Calculated properties

CsNaS (P-6m2) | DFT-HSE06 | lattice parameter along the a axis 4.702 Å | c lattice constant 5.109 Å | volumetric mass density 3.191 g cm⁻³ | mean nearest-neighbour distance 3.052 Å
monoclinic Cd₂HgAsI₃ (No. 6) | DFT-r2SCAN | lattice parameter along the a axis 7.518 Å | b-axis lattice constant 4.607 Å | c lattice constant 7.875 Å | volumetric mass density 5.364 g cm⁻³ | mean nearest-neighbour distance 2.697 Å | β angle of the conventional unit cell 90.06 °
rhombohedral HfSe₂ (No. 166), under biaxial strain of -3% in the (0001) plane | HSE06+D3 | lattice parameter along the a axis 3.625 Å | c lattice constant 19.70 Å | volumetric mass density 7.476 g cm⁻³ | mean nearest-neighbour distance 2.636 Å | distance from selenium to the closest atom in its first coordination shell 2.636 Å | distance from Se to its farthest first-shell neighbor 2.636 Å [experiment: unstrained HfSe2 (P-3m1): density 7.46 g/cm³]
rhombohedral NaLuS₂ (No. 166), under biaxial strain of -1.5% in the (0001) plane | DFT-r2SCAN | lattice parameter along the a axis 3.827 Å | c lattice constant 20.01 Å | volumetric mass density 5.144 g cm⁻³ | mean nearest-neighbour distance 2.722 Å | distance from sulfur to the closest atom in its first coordination shell 2.673 Å | distance from S to its farthest first-shell neighbor 2.870 Å [experiment: unstrained NaLuS2 (R-3m): a = 3.887, c = 19.706 Å (diffraction)]
orthorhombic TaW (No. 67) | DFT-r2SCAN | lattice parameter along the a axis 3.226 Å | b-axis lattice constant 4.620 Å | c lattice constant 9.071 Å | volumetric mass density 17.92 g cm⁻³ | mean nearest-neighbour distance 2.740 Å
LaCuSi (P63/mmc) | DFT-r2SCAN | lattice parameter along the a axis 4.219 Å | c lattice constant 8.374 Å | volumetric mass density 5.932 g cm⁻³ | mean nearest-neighbour distance 2.694 Å | distance from lanthanum to the closest atom in its first coordination shell 3.212 Å | distance from La to its farthest first-shell neighbor 3.212 Å [experiment: a = 4.265, c = 8.154 Å (diffraction)]
tetragonal TaNb₂W₃ (No. 123) | DFT-r2SCAN | lattice parameter along the a axis 3.224 Å | c lattice constant 9.704 Å | volumetric mass density 15.12 g cm⁻³ | mean nearest-neighbour distance 2.794 Å | Ta–neighbour distance averaged over the 8 closest atoms 2.796 Å
orthorhombic GeSi₂ (No. 44) | DFT-r2SCAN | lattice parameter along the a axis 3.897 Å | b-axis lattice constant 11.69 Å | c lattice constant 5.510 Å | volumetric mass density 3.408 g cm⁻³ | mean nearest-neighbour distance 2.371 Å